DFT results

We ran GGA-PBEsol on intermetallic NiPd₂Fe [#123] (+2% biaxial strain parallel to (001)) and found that its volume is 13 Å^3/atom.
When wurtzite-stannite MgCu₂SiSe₄ is calculated with CHGNet 0.3.0 (machine-learned potential), the volume is 23 Å^3/atom. Measurements on MgCu2SiSe4 (Pmn21) find a volume of 21.98 Å³/atom (293 K, diffraction).
When LaScAl2O6 [P4/mmm] (at 6 GPa) is calculated with r²SCAN, the volume is 10 Å^3/atom.
When lithium tantalum oxide (LiTaO₂) [#194] is calculated with GGA-PBEsol, the volume is 9 Å^3/atom.
When Bi₂TeO₆ [#64] (at 9 GPa) is calculated with PET-OMat-S (machine-learned potential), the volume is 13 Å^3/atom.
We ran rVV10 on Sn₂SbTe₂Se [#6] and found that its volume is 33 Å^3/atom.
When Mn2SeTe [P3m1] is calculated with MACE-MPA-0 (machine-learned potential) (remark: not the ground state), the volume is 30 Å^3/atom.
When Mg2GeSe4 [Fd-3m] (-0.75% biaxial strain in the (001) plane) is calculated with LC-ωPBE, the volume is 22 Å^3/atom.
When germanium(IV) selenide [#166] is calculated with vdW-DF-cx (remark: doubtful: it relaxed to a cell whose proportions differ from the given one's by over 8%), the volume is 22 Å^3/atom.
We ran r²SCAN on ordered BaMg₀.₇₅Cd₀.₂₅ [#123] and found that its volume is 41 Å^3/atom.
We ran r²SCAN on barium strontium zinc oxide (BaSr₂Zn₃O₆) [#5] and found that its volume is 16 Å^3/atom.
When CsPdO₆Br [#149] (+1.5% biaxial strain parallel to (11-20)) is calculated with GGA-PBEsol, the volume is 17 Å^3/atom.
We ran PET-OMat-S (machine-learned potential) on ScCoF6 [R-3] and found that its volume is 13 Å^3/atom.
We ran SevenNet-0 (machine-learned potential) on barium copper selenide (BaCu₄Se₃) [#63] and found that its volume is 20 Å^3/atom.
When C₂H₆S₂ [#19] is calculated with rVV10, the volume is 11 Å^3/atom.
We ran r²SCAN on SrPb₂SnTe₃S [#6] and found that its volume is 34 Å^3/atom.